C6H4ClNO (space group P21), +2% biaxial strain in the (100) plane | r2SCAN+D3(BJ) | average volume per atom: 11.9 Å3/atom
NaCl-type lanthanum mononitride | r2SCAN | average volume per atom: 18.7 Å3/atom [experiment: volume = 18.50 Å³/atom (diffraction)]
In4RhLa2Si2 (space group I4/mmm, No. 139) | PBEsol | average volume per atom: 23.2 Å3/atom
GaAu2Mg (space group Fm-3m, No. 225), +1.6% biaxial strain in the (001) plane | PET-MAD-S 1.6 (machine-learned potential) | average volume per atom: 17.0 Å3/atom [experiment: unstrained GaAu2Mg (P63/mmc): volume = 17.91 Å³/atom (297 K, diffraction)]